We ran r2SCAN on calcium difluoride (CaF2) in Fm-3m, no. 225 (uniaxial strain ∥ [110]: +0.75%) and found that its ΔE vs. the undeformed cell is 0.241 meV/atom and its uniaxial normal stress (compression negative) is 0.767 GPa.
We ran r2SCAN on ordered Sr0.5Ca0.5N2 in C2, no. 5 and found that its atomic volume is 14 A^3/atom.
We ran HSE06 on SnCd3S2Se2 in R3m, no. 160 (remark: doubtful) and found that its theoretical VBM–CBM gap is 0.2 eV.
We ran SevenNet-0 (machine-learned potential) on Sr3PbO4 in I4mm, no. 107 (remark: doubtful: it includes the strain energy of another functional's geometry) and found that its excess enthalpy over a mechanical mixture of P4/nmm PbO and P4/nmm SrO is -7.252 meV/atom.
We ran PBEsol on BaRh3B2 in P6/mmm, no. 191 (biaxially strained by -2% in the (0001) plane) and found that its N(E) within ~0.2 eV of EF is 0.409 states/eV per atom, its ΔE vs. the undeformed cell is 14.09 meV/atom and its average in-plane stress (σxx + σyy)/2 (tensile > 0) is -8.020 GPa.
When wurtzite-derived Mg2SbN3 in Cmc21 is calculated with r2SCANh, the theoretical VBM–CBM gap is 2.6 eV.
We ran MACE-MPA-0 (machine-learned potential) on BaSrAl4O8 in P1 and found that its modulus of rigidity (Hill average) is 38.02 GPa, its Hill-averaged Young's modulus is 97.95 GPa, its highest zone-center phonon frequency of the computed cell is 894.4 cm^-1, its Voigt-Reuss-Hill Poisson ratio ν_VRH is 0.288, its longitudinal sound velocity vl (polycrystalline) is 5.912 km s⁻¹ and its transverse wave speed cT in a polycrystalline solid is 3.225 km s⁻¹.
We ran PET-MAD-S 1.6 (machine-learned potential) on RuPSe in P21/c, no. 14 (pressurized to 12 GPa) and found that its atomic volume is 15 A^3/atom.
We ran PBEsol on FeMn3B2 in Fmm2 (+2% biaxial strain in the (001) plane) (remark: without LO-TO splitting) and found that its highest-frequency Γ mode without LO–TO splitting is 625 cm^-1.
We ran HSE06 on CaAlNbIr2 in I-4m2, no. 119 (remark: doubtful: it includes the strain energy of another functional's geometry) and found that its heat of formation is -0.7 eV atom⁻¹.
We ran vdW-DF2 on Mg3Y6Al2In in Immm, no. 71 and found that its N(E) within ~0.4 eV of EF is 0.660 states/eV per atom.
We ran LAK on ordered Zr2.5Ti0.5Sn in I4/mmm, no. 139 (under +4.5% shear between [001] and [110]) and found that its N(E) within ~0.2 eV of EF is 1.076 states/eV per atom, its ΔE vs. the undeformed cell is 11.60 meV/atom and its shear stress σs is 3.621 GPa.
We ran r2SCAN on AlBN2 in P3m1, no. 156 (pressurized to 6 GPa) and found that its lattice parameter a is 2.834 angstrom, its length of lattice vector c is 4.621 angstrom, its calculated density is 3.399 g/cm³, its average nearest-neighbor distance ⟨dNN⟩ is 1.632 angstrom, its d_min(B–first shell) is 1.511 angstrom and its largest B–ligand distance in the first coordination shell is 1.511 angstrom.
We ran r2SCAN on InGaAlBN4 in I-4, no. 82 and found that its total (electronic + ionic) dielectric constant is 11.
When BaMgPd2Zn2 in P-3m1, no. 164 is calculated with PBEsol, the heat of formation is -0.5 eV atom⁻¹.
When Zr3Al in P63/mmc, no. 194 is calculated with r2SCAN, the atomic volume is 21 A^3/atom. In experiments on Zr3Al (Pm-3m), the volume is 21.18 Å³/atom (diffraction).